According to rev-vdW-DF2, HI adsorbed on Si-terminated Mo3Si(110) (remark: some starts fell apart, so it may be short-lived) has a shortest adsorbate-to-substrate I–Mo bond distance of 2.91 Å and an adsorbate I–H bond length of 1.66 Å.

At the HSE06-D3(BJ)//r2SCAN+rVV10 level, the reaction aniline → NHPh* + H* (by N-H scission, opening one of the surface's Si-Si bonds) on (110)-oriented silicon terminated with one hydrogen per topmost surface atom (slab cell with a surface area of 1.25 nm²) (remark: not checked against measurements) shows an adsorbed-product state energy with respect to the isolated reactants of -0.05 eV.

At the DD-RSH-CAM level, the point defect H_N in c-boron nitride shows a maximum stable charge state, q_max of 2 e and a lowest charge state that is stable of -2 e.

At the scalar-relativistic r2SCAN level, the isolated neutral Cr–W diatomic system (lowest-energy electronic solution found) shows an energy of the highest occupied orbital at an internuclear distance of 0.7 Å of -3.23 eV, an energy of the highest occupied orbital at an internuclear distance of 0.8 Å of -3.63 eV, an energy of the highest occupied orbital at an internuclear distance of 0.9 Å of -3.74 eV, an energy of the highest occupied orbital at an internuclear distance of 1 Å of -3.74 eV, an energy of the highest occupied orbital at an internuclear distance of 1.1 Å of -3.73 eV and an energy of the highest occupied orbital at an internuclear distance of 1.2 Å of -3.78 eV.

According to RPBE-D3//r2SCAN+rVV10, iPrOH adsorbed on a free monolayer of MoS2, with one top S in 16 missing (coverage 0.72 per nm², intact) (remark: not checked against measurements) has a binding energy to the surface (negative if bound) of -0.42 eV.

According to r2SCAN, LiAg2Ge (Fm-3m) has a cell length a of 6.363 Å. As measured, it has a = 6.326 Å (diffraction).

At the r2SCAN+rVV10 level, the reaction Ru(tmm)(CO)3 → C7H5O3Ru* + H* (by C-H scission; Ru(tmm)(CO)3 = tricarbonyl(trimethylenemethane)ruthenium) at a full inhibitor layer of 3-hexyne (bound by hexyne → C6H9* + ½ H2; 3.3 per nm²) on clean Mo(110) surface (slab cell with a surface area of 1.54 nm²) (remark: not checked against measurements) shows a TS energy relative to separated reactants of 1.87 eV, a transition-state energy relative to the adsorbed state of 2.37 eV, a TS energy on the inhibited surface relative to that on the uninhibited surface, each at its best site of 7.05 eV and an adsorbed-product state energy with respect to the isolated reactants of 0.40 eV.

According to PBEsol on r2SCAN geometries, Ni_i diffusion in TaN (tantalum nitride) (P-6m2) (remark: not checked against measurements) has a migration barrier within the (001) plane of 4.29 eV, an upper limit on the migration energy for diffusion in all three dimensions of 4.77 eV and a highest saddle-point energy along the Ni diffusion path relative to bulk Ni of 10.59 eV.

At the PBEsol level, polar orthorhombic (Pca21) Hf0.5Zr0.5O2 with Sn on 6.25% of the cation sites and uncompensated vacancies on 3.12% of the O sites (stress-free, one quasi-random Hf15Zr15Sn2O62 cell) (remark: not checked against measurements) shows a Hill bulk modulus, BH of 186 GPa and a Hill-averaged shear modulus of 96 GPa.

According to r2SCAN ΔSCF on r2SCAN+rVV10 geometries, a Zn atom (in C2H5Zn; bonded to C, and to 3 O of the surface) of reacted ZnEt2 (split into C2H5Zn (on O) and C2H5 (on Al)) on clean (0001) face of Al2O3 in the alpha phase (surface coverage 0.73 nm⁻²) (remark: not checked against measurements; other products may be lower) has a core-level Zn 2p3/2 binding-energy shift (relative to Zn bonded to 2 C in gaseous ZnEt2) of -1.73 eV, an initial-state part of the Zn 2p3/2 shift (relative to Zn bonded to 2 C in gaseous ZnEt2) of -1.00 eV and a final-state (screening) part of the Zn 2p3/2 shift (relative to Zn bonded to 2 C in gaseous ZnEt2) of -0.73 eV.

According to HSE06-D3//r2SCAN+rVV10, iPrOH adsorbed on diamond(100)-(2×1), with one H on each dimer atom (coverage 0.99 per nm², intact) (remark: not checked against measurements) has a binding energy to the surface (negative if bound) of -0.30 eV.

According to RPBE//rev-vdW-DF2, Hf(N(CH3)2)3(NH3) adsorbed on Hf/N-terminated HfN(100) (remark: the same calculation in rev-vdW-DF2 missed its lab check; the program warned about an electronic state) has a formation energy taking Hf(s), CH4(g), NH3(g) and H2(g) as the reference states of 5.63 eV.

According to PBE0-D3(BJ), gaseous HN(CH3)2 has a dipole moment (magnitude) of 0.96 D, an ε_HOMO of -6.40 eV, a theoretical E_LUMO − E_HOMO of 6.26 eV, a zero-point vibrational energy of 243.0 kJ/mol and a S⦵ at 298 K of 271 J/(mol K).

At the r2SCAN+rVV10 level, the reaction SiH4(g) → SiH3* + H* (dissociative adsorption; SiH3 goes to the As atom and H to the Ga atom) at two bonded surface atoms (bare Ga and bare As) on bare GaAs(111)A-(2×2) (lateral cell area of 1.66 nm²) shows a d(Si–As) at the TS (bond formed) of 2.37 Å, a d(H–Ga) at the TS (bond formed) of 1.62 Å, a d(Si–H) at the TS (bond cleaved) of 2.17 Å and a lower bound on the imaginary mode frequency at the first-order saddle point of 87 cm-1.

According to r2SCAN+rVV10, the reaction Ni* + 2 Cl* + 2 iPrOH(g) → Ni vacancy + Ni(OiPr)2(g) + 2 HCl(g) at a top Ni atom (originally bonded to 5 Cl) on NiCl2(10-14) (1.44 nm² cell) (remark: this method missed its lab check on which materials etch) has a ΔE_overall per atom removed of 4.75 eV.

At the rev-vdW-DF2 level, atomic B adlayer on Ru(10-15) (lateral cell area: 1.35 nm²) (remark: the surface itself rearranges; may be far too high, as forms that rebuild the surface were set aside) shows a work function at a coverage of 17.7 per nm² of 5.23 eV, a layer-averaged Bader charge of the adsorbates at a surface density of 17.7 nm⁻² of -0.07 e, a work function at a coverage of 20.7 per nm² of 5.42 eV and a layer-averaged Bader charge of the adsorbates at a surface density of 20.7 nm⁻² of -0.07 e.

According to LC-ωPBE-D3(BJ)/SMD//B3LYP-D4 with no outer waters, the aqueous conversion of [Hf(H2PO2)(OH)3(H2O)2] (distorted octahedral, singlet, ligand bound by 1 O) to [Hf(H2PO2)(OH)3(H2O)3] (pentagonal bipyramidal, singlet, ligand bound by 1 O) (balanced by liquid water; ligand, in any protonation state: hypophosphite) (remark: not checked against measurements) has a standard Gibbs energy change (ΔG°, 25 °C) of 32.9 kJ/mol.

According to r2SCAN+rVV10, tetragonal (P42/nmc) ZrO2 with Ni on 9.38% of the cation sites and compensating vacancies on 4.69% of the O sites (stress-free, one quasi-random Zr29Ni3O61 cell) has a cell volume per cation of 33.05 Å³ and a M_tot per cell (spin only, FM start) of 6 Bohr magnetons.

According to r2SCAN+rVV10, Zn+Zr co-substituted rocksalt GaN (cation-site fractions: 16.7% Zn, 16.7% Zr) (zero stress, one Ga32Zn8Zr8N48 special quasirandom structure (SQS)) has an effective coordination of Ga atoms of 5.8, an average bond length lav of Ga of 2.121 Å, an effective coordination of Zr atoms of 5.8, an average bond length lav of Zr of 2.191 Å, an effective coordination of Zn atoms of 5.7 and an average bond length lav of Zn of 2.197 Å.

At the r2SCAN level, the point defect S_O in bixbyite indium(III) oxide (Ia-3) (q = +2) (remark: such values missed their lab check, which had only other elements) shows an initial-state shift in In 3d core-electron binding energy (ΔCEBE) from its perfect-crystal value, for a single atom 2.4 Å from the defect center of 1.22 eV, an initial-state In 3d BE shift vs. pristine bulk (one atom at 2.6 Å from the defect center, lower-valued of 2 distinct environments there) of 0.82 eV, an initial-state In 3d core-level binding energy shift relative to the pristine crystal for an atom 2.6 Å from the defect center (higher value of 2 inequivalent site types at that distance) of 0.93 eV, an initial-state In 3d BE shift vs. pristine bulk (one atom at 3.3 Å from the defect center, lower-valued of 2 distinct environments there) of 0.79 eV, an initial-state In 3d core-level binding energy shift relative to the pristine crystal for an atom 3.3 Å from the defect center (higher value of 2 inequivalent site types at that distance) of 1.05 eV and an initial-state shift in In 3d core-electron binding energy (ΔCEBE) from its perfect-crystal value, for a single atom 3.4 Å from the defect center of 0.71 eV.

At the one-shot HSE06 on r2SCAN+rVV10 orbitals and geometries level, a free-standing (100) film of 9 cation layers cut from rock salt (Fm-3m) MgO (bare) (remark: not checked against measurements; the k-mesh can miss a band edge) shows an average ionization potential of the two surfaces of 6.26 eV, a mean of the top- and bottom-surface EAs of 1.15 eV and a theoretical Eg (counting any surface states) of 5.11 eV.

At the r2SCAN level, wurtzite AlN with Zn on 8.33% of the cation sites and Sn on 8.33% of the cation sites (stress-free, one quasi-random Al40Zn4Sn4N48 cell) (remark: the same calculation in HSE06 missed its lab check) shows a theoretical Eg (counting any defect levels) of 2.63 eV.

At the LDA level, wurtzite GaN ((0001) film at +1% biaxial strain) (remark: not checked against measurements) shows a k_t² of 2.2 %.

According to r2SCAN on r2SCAN+rVV10 geometries, an m-Hf0.5Zr0.5O2 (101) slab in vacuum (P21/c, 3 cation layers) (layered order with Hf and Zr each on every other plane, no surface passivation) (remark: not checked against measurements; the film left that phase as it relaxed, and what it became depends on the search) has a slab energy in excess of the bulk crystal divided by the total area of both surfaces of 1.280 J m-2, a total energy relative to the bulk m-phase (P21/c) of 1095.8 meV per cation and a magnitude of the vacuum-level offset between the two faces of 0.06 eV.

According to r2SCAN, a Si dangling bond (backed by two Si and one O) with added NH2 near the interface of HfO2 on Si(001) (0.5 Å into the Si from interface 1, the upper (001) face of Si against HfO2) (remark: one site in one model; shallow levels aren't counted; a lower structure may be missing) has a q for all EF within the Si band gap of 0.00 e.

According to r2SCAN+rVV10, wurtzite Al0.75Sc0.25N with Zn on 8.33% of the cation sites and Zr on 8.33% of the cation sites (stress-free, one quasi-random Al28Sc12Zr4Zn4N48 cell, single domain) (remark: not checked against measurements) has a piezoelectric tensor element e33 of 2.60 C/m², a piezoelectric tensor element e31 of -0.72 C/m², a piezoelectric tensor element e15 of -0.29 C/m² and a clamped-film piezoelectric coefficient e31,f of -2.39 C/m².

At the r2SCAN+rVV10 level, the band of the rock of CH3 bonded to C (mixed with the antisymmetric N-C stretch of CH3 bonded to N; the highest in wavenumber of 4 such; one mode per cell) at the reacting site after the step O-H* + Mo(NtBu)2(NMe2)2 → O-Mo(NtBu)2(NMe2)* + HNMe2 on (101)-oriented alpha-cristobalite SiO2 with 4.9 Q3 Si-OH surface sites per nm² (A_cell = 1.6 nm²) (remark: such values missed their lab check in r2SCAN+rVV10; the product may have lower forms) shows a harmonic vibrational frequency of 1176 cm-1.

At the PBE0-D3(BJ) level, gaseous AuCl(PF3) shows an Au-Cl bond length (central atom to ligand) of 2.233 Å, an Au-P bond length (central atom to ligand) of 2.162 Å, a central Au atomic charge from intrinsic atomic orbitals of 0.38 e and a q(Au) of the central atom from Bader analysis of 0.19 e.

According to r2SCAN, an In atom (bonded to 5 O at 2.08 to 2.20 Å) in non-crystalline In-Ga oxide of metal composition In:Ga = 3:1 (undefected host, quenched structure no. 3) (remark: such values missed their lab check, which had only other elements; a learned potential made the glass) has a ¹¹⁵In quadrupolar coupling constant C_Q of -182 MHz and an electric-field-gradient (EFG) asymmetry η of 0.49.

According to r2SCAN+rVV10, SiH3(NiPr2) adsorption complex on hydroxylated rutile SnO2(110) (4.7 terminal OH/nm², 4.7 bridging OH/nm²) (0.78 intact molecules per nm²) (remark: at best metastable, as a reacted form is lower in r2SCAN+rVV10) has an adsorption-induced deformation energy of the surface of 0.10 eV, an adsorbate strain energy (distortion/interaction analysis) of 0.04 eV, an interaction energy of adsorbate and substrate frozen in their adsorbed geometries of -0.76 eV and an E_ads,nl (nonlocal dispersion part of the adsorption energy) of -0.46 eV.

According to scalar-relativistic PBE0, an isolated pair of neutral V and In atoms (lowest electronic state found, relative to the separate atoms) (remark: not checked against measurements) has a two-body interaction energy at 0.6 Å separation of 1034.1 eV, a two-body interaction energy at 0.7 Å separation of 587.2 eV, a two-body interaction energy at 0.8 Å separation of 354.7 eV, a two-body interaction energy at 0.9 Å separation of 225.9 eV, a two-body interaction energy at 1 Å separation of 149.0 eV and a two-body interaction energy at 1.1 Å separation of 100.3 eV.

At the a mean-field microkinetic model on r2SCAN+rVV10//rev-vdW-DF2 (worse than guessing on published processes) level, thermal ALD of Ir on Ir(211) from Ir(CH2CHCH2)3, then NH3 (doses: 10 Pa for 2 s then 100 Pa for 10 s, with 5 s purges) (remark: this model missed its lab check; every site acts as a step edge in the model; the precursor already loosens a ligand as it lands; the model has no sink for the precursor's carbon, so any that stays limits growth; no sign that the precursor is stable; near this end, growth that counts as self-limited may still rise with the dose) shows a T_max of the ALD window (temperature scan from 50 to 400 °C) of 350 °C.